First-principles data

## SiSn (Pmma)
DFT-HSE06 results
theoretical minimum direct band gap: 0.218 eV

## orthorhombic InGa2As3 (Imm2), (100) facet, film thickness 6.1 Å
DFT-PBE results
theoretical minimum direct band gap: 0.761 eV

## ferroelectric LiNbO3 (R3c), (11-20) facet, film thickness 5.1 Å
HSE06@PBE results
theoretical minimum direct band gap: 5.496 eV
experiment: bulk LiNbO3 (R3c): smallest direct gap 3.8 eV (single crystal, optical absorption)

## orthorhombic In3PAs2 (Imm2), (100) facet, film thickness 8.5 Å
AM05 results
theoretical minimum direct band gap: 1.038 eV
experiment: bulk In3PAs2 (alloy, F-43m): band gap 0.7 eV (0 K, transmission edge and photoluminescence)

## PbFCl-type CaHBr
HSE06@PBE results
theoretical minimum direct band gap: 5.316 eV

## α-GeS, free-standing 2D crystal, thickness of 2 layers
DFT (LDA) results
theoretical minimum direct band gap: 1.363 eV
experiment: bulk GeS (Pnma): smallest direct gap 1.59 eV (single crystal, 295 K, photoreflectance)

## hexagonal Sr3AlN3 (P6_3/m)
DFT-PBE results
theoretical minimum direct band gap: 0.669 eV

## 2H-SiC (P6_3mc), (10-10) facet, 13.3-Å-thick slab passivated with hydrogen
HSE06@PBE results
theoretical minimum direct band gap: 3.969 eV
experiment: bulk SiC (3C, F-43m): smallest direct gap 5.8 eV (X5v-X1c critical point transition, assigned with band calculation, reflectivity)

## monoclinic ordered Sb2S1.5Te1.5 (C2/m), free-standing 2D crystal, thickness of 2 layers
r2SCAN+D3(BJ) results
theoretical minimum direct band gap: 0.476 eV

## Ga2TeSe (P-3m1), sheet, 1 layer
HSE06@PBE results
theoretical minimum direct band gap: 1.920 eV
experiment: GaTe0.5Se0.5 (alloy, monoclinic, C2/m): band gap 1.8 eV (nanostructure, photoluminescence)

## rhombohedral Sn3Se5S (R3), free-standing 2D crystal, thickness of 2 layers
revPBE+D3(BJ) results
theoretical minimum direct band gap: 0.911 eV
experiment: bulk Sn3Se5S (alloy, P-3m1): optical gap 1.41 eV (300 K, piezoreflectance)

## zinc-blende AlP (F-43m)
DFT-r2SCAN results
theoretical minimum direct band gap: 3.963 eV
experiment: smallest direct gap 3.6 eV (298 K)